Computed values

Crystal, Space group, Case, observed, Functional, Result
tetragonal LuAg₂, I4/mmm, -, "a = 3.628, c = 9.113 Å (MoSi2 type)", vdW-DF2, a-axis length 3.800 Å; unit-cell parameter c 9.389 Å
tetragonal LaAuSb₂, P4/nmm, -, -, r²SCAN+rVV10, E_coh 4.28 eV/atom
rhombohedral AgBiP₂Se₆, R-3, -, "a = 6.652, c = 39.615 Å (single crystal, 298 K, single-crystal X-ray diffraction)", r²SCANh, a-axis length 6.702 Å; unit-cell parameter c 41.914 Å
orthorhombic LiBH₄, -, -, -, DFT (LDA), a-axis length 6.864 Å; unit cell dimension b 4.200 Å; unit-cell parameter c 6.390 Å
tetragonal scheelite BiVO₄, -, -, -, r²SCANh, ε_∞ 6.05
zinc-blende CdS, F-43m, -, "a = 5.82 Å (cubic, X-ray diffraction)", r²SCAN+rVV10, a-axis length 5.851 Å
ferroelectric LiTaO₃, -, r2SCAN-optimized structure, band gap = 4.7 eV, r²SCAN with its own U and V, computed band gap 5.2 eV
NaCl-type KH, -, -, "formation enthalpy = -57.7 kJ/mol, or -0.299 eV/atom (rock-salt, 298 K)", DFT-PBEsol, heat of formation -0.2 eV/atom
Rb2CuCl4, Cmce, -, -, HSEsol, G (polycrystalline average) 8.88 GPa; E_iso 22.9 GPa; isotropic transverse contraction ratio 0.290; second-order elastic constant C11 42.7 GPa; second-order elastic constant C12 11.1 GPa; second-order elastic constant C13 11.1 GPa
orthorhombic CsB₃O₅, P2₁2₁2₁, -, "a = 6.18, b = 8.48, c = 9.17 Å (diffraction, on the paper's own axes)", DFT-PBE, a-axis length 6.056 Å; unit cell dimension b 8.531 Å; unit-cell parameter c 10.092 Å
delafossite LaCuO₂, -, -, "a = 3.833, c = 17.092 Å (delafossite)", vdW-DF3-opt2, a-axis length 3.837 Å; unit-cell parameter c 16.952 Å
monazite NdPO₄, -, -, "shear modulus = 61 GPa (monazite), Young's modulus = 157 GPa (monazite)", DFT (LDA), G (polycrystalline average) 66.3 GPa; E_iso 171 GPa; isotropic transverse contraction ratio 0.292; second-order elastic constant C11 295 GPa; second-order elastic constant C12 76.3 GPa; second-order elastic constant C13 78.7 GPa